formula & symmetry & system & functional & bulk elastic modulus [GPa] & measured \\
\hline
rock-salt rubidium chloride & Fm-3m & at 2 GPa & PBE & 24 & RbCl (Fm-3m) at ambient pressure: bulk modulus = 15.9 GPa (single crystal, 298 K, from single-crystal elastic constants) \\
rock-salt VC & Fm-3m & - & PET-OMAD-S (machine-learned potential) & 284 & - \\
Ge5Si & I-4m2 & - & PET-OMAD-S (machine-learned potential) & 69 & - \\
CdHgZnTe3 & P3m1 & - & PET-OMAD-S (machine-learned potential) & 43 & - \\
rock-salt calcium monosulfide & Fm-3m & at 3 GPa & PBEsol & 74 & CaS (Fm-3m): bulk modulus = 64 GPa (high-pressure equation of state) \\
W2RhAl5 & P4/mmm & - & PET-MAD-S 1.6 (machine-learned potential) & 166 & - \\
NbMo3 & P2/m & - & r²SCAN & 248 & - \\
TiNbC2 & I4_1/amd & - & PBEsol & 297 & - \\
magnesium monoxide & - & at 1.5 GPa & PBE & 159 & MgO (NaCl-type cubic, Fm-3m) at ambient pressure: bulk modulus = 160 GPa (powder, 300 K, synchrotron XRD in diamond-anvil cell) \\
CsCl-type CsBr & Pm-3m & at 2 GPa & PBEsol & 26 & CsBr (cubic, Pm-3m) at ambient pressure: bulk modulus = 16 GPa (293 K, polycrystal average from single-crystal data) \\
IrCu & P4/mmm & - & r²SCAN & 252 & - \\
rhombohedral germanium(II) telluride & - & +0.75% biaxial strain in the (0001) plane & PBEsol & 43 & unstrained GeTe (R3m): bulk modulus = 36.7 GPa (resonant ultrasound spectroscopy at room temperature) \\
LiBaBi & P6_3/mmc & - & PBEsol & 30 & - \\
Ba3PbSe4 & Pm-3m & - & LDA & 47 & - \\
RhPtNiAl3 & P4mm & - & PBEsol & 195 & - \\
fluorite cadmium difluoride & - & - & LDA & 127 & bulk modulus = 105.4 GPa (fluorite, 295 K, adiabatic, ultrasonic pulse) \\
Cs4Cl3F & Pm-3m & - & PBEsol & 16 & - \\
carborundum & P-6m2 & -0.5% biaxial strain in the (0001) plane & rev-vdW-DF2 & 98 & unstrained SiC (cubic, F-43m): bulk modulus = 210 GPa (polycrystal, 293 K) \\
Al3PAs2 & I-4m2 & - & PET-OMAD-S (machine-learned potential) & 72 & - \\
NbSiC2 & P3m1 & - & r²SCAN & 199 & - \\
AlGaSb2 & P-4m2 & - & PET-OMAD-S (machine-learned potential) & 48 & - \\
A15 V3Ge & - & - & PBEsol & 202 & bulk modulus = 176.7 GPa (A15, 4 K, adiabatic) \\
hcp rhenium & - & - & PBEsol & 402 & bulk modulus = 372 GPa (300 K) \\
pyrite-type iron ditelluride & - & - & PBEsol & 115 & - \\
Sr2CaNBi & P4/mmm & - & PET-OMAD-S (machine-learned potential) & 47 & - \\
Y2SbP & P4/mmm & - & PBEsol & 75 & - \\
TiTaC2 & P4/mmm & - & PBEsol & 309 & - \\
ordered Sc0.5Ga0.5N & R-3m & +1% biaxial strain in the (0001) plane & PBEsol & 205 & - \\
Ir3Sn2S2 & R-3m & - & r²SCAN & 131 & - \\
CdHgSe2 & P-4m2 & - & PBEsol & 52 & - \\
F2Pb & Fm-3m & - & PET-OMAD-S (machine-learned potential) & 68 & bulk modulus = 60.7 GPa (β) \\
LaScO3 & P-6m2 & - & PET-OMAD-S (machine-learned potential) & 125 & - \\